Q: What does DFT-r2SCAN give for β-quartz germania (space group P6<sub>2</sub>22)?
A: The volume per atom is 16.4 Å³ per atom.
Experimentally, GeO2 (P42/mnm) has a volume of 9.22 Å³/atom (diffraction).